Measurements on RuO2 (tetragonal, P42/mnm) at ambient pressure find a = 4.51, c = 3.11 Å and a density of 6970 kg/m³, or 6.97 g/cm³ (298 K). rutile-type ruthenia (at 6 GPa) was studied in PBEsol, where its lattice parameter a equals 4.428 Å, its lattice parameter c equals 3.084 Å, its D_calc equals 7.309 g cm⁻³, its mean nearest-neighbour distance equals 1.917 Å, its shortest Ru–X distance (X in the first shell) equals 1.917 Å and its maximum first-shell bond length around ruthenium equals 1.962 Å.
trigonal W3MoS3Se5 (space group P3m1, No. 156) (-3.6% (0001) biaxial strain) was studied in GFN1-xTB (tight binding) (remark: doubtful), where its hole effective mass (harmonic mean over directions) equals 1.294 m₀.
hexagonal Co2RuNi (space group P-6m2, No. 187) was studied in RPBE (remark: not the ground state; doubtful: it includes the strain energy of another functional's geometry), where its ΔEf equals 0.14 eV/atom.
Within rev-vdW-DF2, tetragonal MgSnS2 (space group P4mm, No. 99) (fixed CdSnS2 cell) is found to have a computed direct band gap of 0.695 eV.
Within r2SCAN, orthorhombic TiTaAl6 (space group Cmmm, No. 65) (+3% biaxial strain in (010), no Poisson relaxation) is found to have a mean nearest-neighbour distance of 2.784 Å, a shortest Ti–X distance (X in the first shell) of 2.784 Å and a maximum first-shell bond length around titanium of 2.906 Å.
tetragonal SnSc2Se4 (space group I-4m2, No. 119) was studied in PBEsol, where its ΔEf equals -1.23 eV/atom.
Within PBE, monoclinic Zr4CoPt3Si4 (space group Pm, No. 6) is found to have a N(E) within ~0.4 eV of EF of 0.447 states/eV per atom.
rhombohedral CsKH6SnO6 (space group R3, No. 146) was studied in SevenNet-0 (machine-learned potential), where its mean atomic volume equals 12.3 Å3/atom.
CdZnSeTe (space group R3m) (+2.4% biaxial strain in the (10-10) plane) was studied in PBE (remark: without LO-TO splitting), where its ω_max(Γ) equals 162 cm^-1.
Experiment gives unstrained Cr2As (P4/nmm) a volume of 13.64 Å³/atom (diffraction). tetragonal Cr2As (space group P4/nmm, No. 129) (-1% (001) biaxial strain) was studied in PET-OMat-S (machine-learned potential), where its mean atomic volume equals 13.1 Å3/atom.
Within BLYP, cubic K3ScCl6 (space group Fm-3m, No. 225) (remark: doubtful) is found to have a hole effective mass (harmonic mean over directions) of 2.323 m₀.
As measured, GeS (Pnma) has a band gap of 1.77 eV (298 K). rhombohedral GeS (germanium(II) sulfide) (space group R3m, No. 160) was studied in r²SCAN+rVV10, where its computed electronic band gap equals 0.51 eV.
As measured, Ge3N4 (phase not stated) has a formation enthalpy of -63 kJ/mol. phenacite-type trigermanium tetranitride (starting from the P63 structure) was studied in PBE (remark: doubtful: it includes the strain energy of another functional's geometry), where its ΔEf equals 0.02 eV/atom.
Zr3Nb3CN5 (space group Cm) was studied in PET-OMAD-S (machine-learned potential), where its mean atomic volume equals 11.2 Å3/atom.
Within GW (G₀W₀@LDA), CaZn2P2 (space group P-3m1) is found to have a computed electronic band gap of 1.66 eV.
NbMoCN (space group P3m1) was studied in PBEsol, where its mean atomic volume equals 10.5 Å3/atom.
Ta3Mn3Sb2 (space group Pmm2) (-2.4% biaxial strain in the (010) plane) was studied in PBE, where its lattice parameter a equals 4.954 Å, its length of lattice vector b equals 5.292 Å, its lattice parameter c equals 4.923 Å, its D_calc equals 12.24 g cm⁻³, its mean nearest-neighbour distance equals 2.562 Å and its shortest Sb–X distance (X in the first shell) equals 2.711 Å.
tetragonal HfTiC2 (space group P4/mmm, No. 123) was studied in PBEsol, where its ΔEf equals -0.88 eV/atom.
Within MACE-MPA-0 (machine-learned potential), rhombohedral LaLuAl2O6 (space group R32, No. 155) (+2.4% (0001) biaxial strain) is found to have an E(ε) − E(0) of 16.95 meV/atom and an average in-plane normal stress (+ tensile, − compressive) of 10.30 GPa.
hexagonal VBC (space group P-6m2, No. 187) (-1.2% (11-20) biaxial strain) was studied in LDA, where its strain along the (11-20) plane normal equals 0.839 %.
tetragonal Mg2GaVP4 (space group I-4, No. 82) (-1% (100) biaxial strain) was studied in r2SCAN, where its E(ε) − E(0) equals 1.027 meV/atom and its average in-plane normal stress (+ tensile, − compressive) equals -0.746 GPa.
In experiments on unstrained Cu2O (Pn-3m), the band gap is 2.1 eV (direct). cuprite (red copper oxide) (+1.5% [111] uniaxial strain) was studied in GW (G₀W₀@PBE) (remark: doubtful: the result may have an error that comes from the set-up or the analysis), where its computed direct band gap equals 1.058 eV.
tetragonal Mg6AuPd (space group P4/mmm, No. 123) was studied in PET-OMat-S (machine-learned potential), where its frequency of the lowest Γ-point optical mode (negative values denote imaginary frequencies) equals 57.13 cm^-1.
Sn2SSe3 (space group Pm) (+2.4% uniaxial strain along [001]) was studied in PBE+D3(BJ), where its lattice parameter a equals 5.885 Å, its length of lattice vector b equals 3.778 Å, its lattice parameter c equals 6.719 Å, its D_calc equals 5.630 g cm⁻³, its mean nearest-neighbour distance equals 2.671 Å and its shortest S–X distance (X in the first shell) equals 2.616 Å.
In the lab, AlSb (zincblende, F-43m) shows an electron mass of 0.39 m_e. Within LDA, wurtzite aluminium antimonide (space group P6_3mc, No. 186) is found to have an electron effective mass m* of 0.15 m₀.
monoclinic LaAsSe3 (space group P2_1/m, No. 11) (fixed LaAsS3 cell) was studied in AM05, where its computed electronic band gap equals 0.40 eV.
Within GW (G₀W₀@PBE), trigonal Al3PAs2 (space group P3m1, No. 156) (+2.4% biaxial strain in (0001), no Poisson relaxation) is found to have a computed direct band gap of 2.402 eV.
rhombohedral Si2GeSn (space group R3m, No. 160) (-1.2% (0001) biaxial strain) was studied in PBEsol, where its strain along the (0001) plane normal equals 0.590 %.
Within r2SCAN, orthorhombic W2IrPt (space group Pmm2, No. 25) (+2% [010] uniaxial strain) is found to have a N(E) within ~0.2 eV of EF of 0.464 states/eV per atom, an average band velocity magnitude at EF of 5.722 10⁵ m/s, an E(ε) − E(0) of 10.10 meV/atom and a σ_uniaxial (tensile > 0) of 10.76 GPa.
Sr2GaSbO6 (space group P4/mcc) was studied in vdW-DF-cx (remark: doubtful: it includes the strain energy of another functional's geometry), where its total energy with respect to the I4/m-ordered phase equals 33.24 meV/atom.
Within r2SCAN, tetragonal Sc2ZnSn (space group P4/mmm, No. 123) is found to have a N(E) within ~0.2 eV of EF of 0.509 states/eV per atom and an average band velocity magnitude at EF of 3.401 10⁵ m/s.
A free-standing 2D crystal of Si (elemental silicon) was studied in PBE, where its vacuum work function equals 4.60 eV.